Calculated properties

MPB, on r2SCAN with the gap of HSE06 gives BeZn2MgTe4 (I-4) a minimum center-to-center spacing of two waveguides at a wavelength of 633 nm of 630 nm.

r2SCAN+rVV10 predicts that Bi2Mg (Cmcm) has a cell volume per atom of 29 Å³/atom.

DFT-HSE06 gives TlHf2V3O12 (R-3c) a calculated bandgap of 4.2 eV.

DFT-r2SCAN predicts that FeNiSb6 (Pn-3) has a shear modulus μ of 62 GPa and a Young's modulus of 151 GPa.

r2SCAN+rVV10 predicts that Pd3P4S2 (Pbca) has a formation energy from the elements of -0.5 eV/atom.

r2SCAN+rVV10 predicts that Cs2Ge2Te5 (C2/c) has a formation energy from the elements of -0.6 eV/atom.

DFT-HSE06 gives Cd3Mg5Ag2I18 (P321) a calculated bandgap of 2.9 eV.

DFT-r2SCAN gives famatinite-type Ga3InN4(102) a surface energy γ of 1.8 J m⁻².

DFT-r2SCAN predicts that Pt2MgY (P4/mmm) has a density of 11.30 g/cm3, an energy above the lowest-energy combination of other phases of 62 meV/atom, a cohesive energy of 5.37 eV/atom and an electronic density of states at the Fermi level N(EF) of 0.32 per eV per atom.

DFT-r2SCAN gives CaSr3B8O16 (P2) (remark: without LO-TO splitting) an ω_max(Γ) of 1598 cm-1.

DFT-HSE06 gives TaBiO4 (Pnna) a calculated bandgap of 4.5 eV. Experimentally, TaBiO4 (P-1) has a band gap of 2.77 eV (powder, UV-visible diffuse reflectance).

DFT-r2SCAN predicts that Sn2GeTe3 (P31) has a magnetic moment per atom of 0.0 Bohr magnetons per atom.

r2SCAN+rVV10 with the gap of G₀W₀@r2SCAN, with independent particles predicts that Hg2Mg2Te3I2 (I-4m2) (gap: G0W0, wavelength: 193, period: 100, width: 30, height: 150) has a film n at 193 nm of 2.30 and a film k at 193 nm of 1.61.

DFT-r2SCAN gives Dy2O2Se (P-3m1) (temperature: 300) a lattice thermal conductivity along the most conductive direction at 300 K (BTE, r2SCAN) of 17.53 W/mK, a r2SCAN-BTE orientationally averaged lattice thermal conductivity at 300 K in the isotopically pure limit of 15.99 W/mK, a four-phonon scattering fraction for heat-carrying modes at 300 K from the Boltzmann transport equation with r2SCAN of 6.0 %, a phonon mean free path at 50% cumulative lattice thermal conductivity at 300 K (BTE, r2SCAN) of 45.4 nm, a r2SCAN phonon thermal conductivity in the a direction at 300 K from Boltzmann transport theory of 17.53 W/mK and a κph(300 K) parallel to b from the Peierls–Boltzmann equation at the r²SCAN level of 17.53 W/mK.

DFT-HSE06 gives Al12Os3Ru (P-6m2) a density of 6.76 g/cm3 and an energy above the lowest-energy combination of other phases of 25 meV/atom.

DFT-HSE06 gives ZnTa2O6 (Pbcn) a maximum directional lattice thermal conductivity κ_lat at T = 300 K (BTE with HSE06 force constants) of 3.91 W/mK.